When monoclinic vanadium diarsenide (VAs$_2$) (C2/m, no. 12) is calculated with r2SCAN, the density is 6.94 g/cm³, the energy above competing phases is 7 meV/atom, the cohesive energy is 3.90 eV/atom and the states at Fermi level is 0.13 per eV per atom.

We ran r2SCAN+rVV10 on LuCoGaH2 (#187) and found that its net magnetic moment is 0.05 μB/atom.

We ran DD-RSH-CAM with spin-orbit coupling on KLiTe (P63/mmc) and found that its theoretical excess of the least direct gap over the band gap by DD-RSH-CAM is 0.00 eV.

When Fe3WN4 (Pmn21) is calculated with r2SCAN+rVV10, the formation energy is -0.22 eV/atom.

We ran HSE06 on CaGeI4 (C2/m) and found that its theoretical least direct gap is 3.16 eV.

We ran GW (G0W0@r2SCAN) on PbSb2O6-type SrSb2O6 (P-31m) (start: r²SCAN) and found that its theoretical band gap is 5.70 eV. In the lab, it shows a band gap of 5.0 eV (powder, optical).

When monoclinic CdV$_2$O$_5$Cl$_2$ (C2/m, no. 12) is calculated with r2SCAN+rVV10, the volume is 16.8 Å³/atom.

We ran r2SCAN on monoclinic NiMoO(PO$_4$) (C2/c, no. 15) and found that its volume is 11.5 Å³/atom.